DFT results

As measured, C2Cr3 (Pnma) has a = 5.53 Å (oP20, on the paper's own axes). C2Cr3 [Pnma, No. 62] was studied in r²SCAN, where its a equals 5.545 Å, its b-axis lattice constant equals 2.794 Å and its c-axis length equals 11.492 Å. KSb5S8 [Pc] was studied in rVV10, where its a equals 8.369 Å, its b-axis lattice constant equals 19.650 Å, its c-axis length equals 12.159 Å and its unit-cell angle β equals 131.68 deg. Experiment gives IrTi3 (Pm-3n) a = 5 Å (A15). Within AM05, A15 IrTi3 is found to have an a of 4.950 Å. Measurements on Cu2O2Pb (C2/c) find a = 8.223, b = 8.289, c = 6.015 Å (diffraction, on the paper's own axes). Cu2O2Pb [C2/c, No. 15] was studied in rVV10, where its a equals 8.273 Å, its b-axis lattice constant equals 8.438 Å, its c-axis length equals 6.145 Å and its unit-cell angle β equals 132.66 deg. In the lab, O13V6 (C2/m) shows a = 11.922, b = 3.68, c = 10.138 Å (on the paper's own axes). Within rVV10, O13V6 [C2/m, No. 12] is found to have an a of 11.999 Å, a b-axis lattice constant of 3.694 Å, a c-axis length of 10.250 Å and a unit-cell angle β of 100.76 deg. Experimentally, Cr5Si3 (I4/mcm) has a = 9.188, c = 4.65 Å (T1 tetragonal). W5Si3-type Cr5Si3 was studied in RPBE, where its a equals 9.125 Å and its c-axis length equals 4.611 Å. Experiment gives CdCO3 (R-3c) a = 4.92, c = 16.295 Å (powder XRD). otavite (CdCO3) [R-3c] was studied in GGA-PBEsol, where its a equals 4.941 Å and its c-axis length equals 16.193 Å. Measurements on Gd5Si3 (P63/mcm) find a = 8.51, c = 6.39 Å (Mn5Si3 type). Gd5Si3 [P6_3/mcm, No. 193] was studied in r2SCAN+rVV10, where its a equals 8.588 Å and its c-axis length equals 6.325 Å.